PBEsol+DMFT gives Hf4Mn (I4/m) a theoretical band-gap energy of 0.00 eV.

PET-OMat-S (machine-learned potential) predicts that RbMoTeO6 (P312, trigonal) has a minimum optical phonon frequency ω_min at the Γ point (imaginary modes negative) of 64.46 1/cm.

HSE06 predicts that NaLi2VS2Se2 (Cmm2, orthorhombic) (remark: doubtful: it includes the strain energy of another functional's geometry) has an excess enthalpy over a mechanical mixture of Cmm2 Li3VS2Se2 and Cmm2 Na3VS2Se2 of -4.059 meV atom⁻¹.

r2SCAN predicts that ZrF4 (Fdd2, orthorhombic) has an ε(0) of 9.5.

r2SCAN predicts that In3GaAsPSb2 (Cm, monoclinic) (-1% biaxial strain in the (001) plane) has a strain energy of 1.747 meV atom⁻¹ and a half-trace of the in-plane stress tensor (compression negative) of -0.963 GPa.

r2SCAN predicts that YScGe2O7 (C2, monoclinic) (-2.4% biaxial strain in the (001) plane) (remark: without LO-TO splitting) has a highest-frequency Γ mode without LO–TO splitting of 942 1/cm.

mBEEF predicts that ZnIn2SnN4 (I-4, tetragonal) has an average volume per atom of 14.7 Å³ per atom.

PET-OMat-S (machine-learned potential) gives Al4NAs3 (Pmm2, orthorhombic) a minimum optical phonon frequency ω_min at the Γ point (imaginary modes negative) of 78.32 1/cm.

PBEsol predicts that La3Au3Bi2SbH3 (R3, rhombohedral) (remark: doubtful) has an ε(0) of 39.6.

HSE06 predicts that RuCuBi2O6 (R3, rhombohedral) (at 6 GPa) (remark: not the ground state; doubtful) has a theoretical band-gap energy of 0.75 eV.

HSE06 predicts that CdZn4SeTe4 (Imm2, orthorhombic) has a theoretical band-gap energy of 1.96 eV.

r²SCAN+D3(BJ) gives TiPt2S3Se3 (P3m1) an average volume per atom of 20.6 Å³ per atom.

r2SCAN gives Sr2Ag (Pnnm, orthorhombic) (at 2 GPa) a minimum optical phonon frequency ω_min at the Γ point (imaginary modes negative) of 36.65 1/cm.

r²SCAN+D3(BJ) predicts that ZrSe2Cl2 (P-1, triclinic) has a heat of formation of -1.58 eV/atom.

DD-PBE0 gives Cu4SnSiS6 (Cm, monoclinic) (-3.6% biaxial strain in the (001) plane) a theoretical min. direct gap of 1.172 eV. In experiments on unstrained Cu2Sn0.5Si0.5S3 (alloy, Cc), the band gap is 1.4 eV.

r2SCAN gives Na3TiCo2O6 (C2/m, monoclinic) a mean bond length at the Co site for 6-fold coordination of 2.074 Å and a mean bond length at the Ti site for 6-fold coordination of 1.986 Å.

r2SCAN gives Ca3PBr3 (Pm-3m, cubic) an electron effective mass of 0.43 m_e.

HSE12 predicts that Rh3Zn (P4/mmm, tetragonal) has an average DOS within approximately ±0.2 eV of the Fermi level of 0.483 states/eV per atom.

AK13 gives LiAcSbH (P3m1) a theoretical band-gap energy of 1.62 eV.

r2SCAN gives wurtzite ZnSe (P63mc, hexagonal) (remark: without LO-TO splitting) a highest-frequency Γ mode without LO–TO splitting of 214 1/cm. Experiment gives ZnSe (zincblende, F-43m) a highest zone-centre phonon of 207 cm⁻¹ (Raman scattering).

PBEsol gives PdSiGe (Pmn21) a compression modulus of 129 GPa.

HSE06 gives BaCa2S3 (Immm) a theoretical density of 3.147 g/cm^3, a nearest-neighbor distance averaged over all atoms of 2.831 Å, a unit cell dimension a of 4.189 Å, a unit cell dimension b of 5.533 Å, a unit cell dimension c of 14.28 Å and an average nearest-neighbor distance at the 5-coordinate Ca site of 2.757 Å.

PBEsol gives Mg2ScPd2 (C2/m, monoclinic) (+1.6% uniaxial strain along [001], other dimensions held) (remark: without LO-TO splitting) a highest-frequency Γ mode without LO–TO splitting of 275 1/cm.

HSEsol gives ordered Zr0.5Ti0.5Te2 (P2/m, monoclinic) (+1.8% shear strain between [010] and [100]) a theoretical band-gap energy of 0.00 eV.